DFT results

rhombohedral ordered Cd0.5Zn0.5S0.5Se0.5 in R3m, No. 160, (11-20)-oriented surface, 6.0 Å thick film / GGA-PBEsol / calculated band gap 1.83 eV [experiment: Cd0.5Zn0.5S0.5Se0.5 (wurtzite, P63mc): band gap 2.43 eV (film, 300 K, optical transmission)]
tetragonal Mg3SSe2 in I-4m2, No. 119 / PBE+D3(BJ) / calculated band gap 2.66 eV